hexagonal YIr2In (No. 194), +3% [1-100] uniaxial strain | MS-B86bl | calculated band gap: 0.0 eV
rhombohedral Lu3Fe2Co6Ni (No. 166) | WC | density of states N(E) averaged over approximately EF ± 0.4 eV: 1.217 states/eV per atom | spin polarisation near the Fermi level: -51.99 % | max. atomic spin moment ms: 2.499 μ_B
BaAl2O4 (P6322), +2.4% biaxial strain in the (0001) plane, other dimensions held | r²SCAN | calculated band gap: 4.3 eV [measured: BaAl2O4 (P63): optical gap 6.5 eV (roughly, at 10 K, by ultraviolet excitation spectroscopy, on a powder)]
NbW3S4Se4 (P-6m2), -1% biaxial strain in the (0001) plane | r²SCAN+D3(BJ) | atomic volume: 19 Å3/atom